formula, space group, case, functional, remark, result, experimental value
CaO4Pt2, P4_2/mmc, -, DFT-r2SCAN, -, ΔEf -1.33 eV/atom, -
CdGeRu4Ta2, I4_1/amd, -, r2SCAN+rVV10, -, net magnetic moment μ 0.00 μB/atom, -
Al2As4CdSi, I-4, -, DFT-r2SCAN, -, calculated Eg 1.26 eV, -
Ag4CdP12, P21/c, temperature: 300, "Boltzmann equation in PET-MAD, on a structure that the potential relaxed and DFT didn't", -, "average κL at 300 K (MLIP, BTE) 0.54 W/m·K; isotopically pure mean κL at 300 K (MLIP, BTE) 0.54 W/m·K; mode-averaged relative phonon linewidth ⟨Γ/ω⟩ (MLFF + BTE, 300 K) 4.70 %; relative coherence contribution to the lattice thermal conductivity at 300 K (BTE, machine-learned potential) 40.00 %; four-phonon scattering fraction for heat-carrying phonons at 300 K (BTE, MLIP) 14.0 %; MFP below which phonons contribute 50% of κ_lat at 300 K (ML potential, BTE) 2.0 nm", -
O2PbTh2, I4/mmm, -, DFT-r2SCAN, -, theoretical density 11.07 g cm⁻³; formation energy ΔEcp relative to the most competing phases 6 meV per atom; atomization energy per atom 6.78 eV/atom; density of states at the Fermi energy 0.12 per eV per atom, -
InS2Sn, P4/mmm, -, r2SCAN+rVV10, -, average volume per atom 23.2 Å³ per atom, -
Cu3TiTa3O11, C2, temperature: 300, Boltzmann equation in the hybrid HSE06, -, average lattice thermal conductivity at 300 K from the Boltzmann transport equation (HSE06) 2.07 W/m·K; mean ratio of phonon linewidth to phonon frequency at 300 K from the Boltzmann equation with HSE06 force constants 3.25 %; wave-like tunneling fraction of κL at 300 K from the Boltzmann transport equation with HSE06 37.09 %, -
B2FeW2, Immm, -, DFT-r2SCAN, -, average volume per atom 10.3 Å³ per atom, -
Mg2VWO6, P1, -, r2SCAN+U, -, largest atom-resolved magnetic moment 1.46 μB; μ0M 0.00 T; energy by which FM order is favored over the best competing order -18 meV per magnetic atom, -
AlB2O6Ti, R-3, temperature: 300, Boltzmann equation in r2SCAN+U, without scattering by spins, "directionally averaged κL at 300 K (BTE, r2SCAN+U) 27.21 W/m·K; lowest directional κL at 300 K (r2SCAN+U, phonon BTE) 24.19 W/m·K; lattice thermal conductivity anisotropy κ_max/κ_min at 300 K (r2SCAN+U, BTE) 1.23", -
SeTa2, C2/m, -, DFT-r2SCAN, -, average volume per atom 19.3 Å³ per atom, SeTa2 (P4/nmm): volume = 18.67 Å³/atom (diffraction)
SrCu3Sn4O12, Im-3, -, r2SCAN+U, -, largest atom-resolved magnetic moment 0.70 μB; μ0M 0.15 T; energy by which FM order is favored over the best competing order 1 meV per magnetic atom, -